DFT results

| crystal | symmetry | system | expt. | theory | calculated min. direct gap [eV] |
|---|---|---|---|---|---|
| GaAlO3 | Cm | +3% biaxial strain in the (100) plane | GaAlO3 (alloy, R-3c): band gap = 6.45 eV (film, XPS energy-loss onset) | PBE0@PBE | 5.666 |
| cubic BaCl2 | Fm-3m | -1.5% uniaxial strain along [001] | - | GW (G0W0 from PBE) | 7.760 |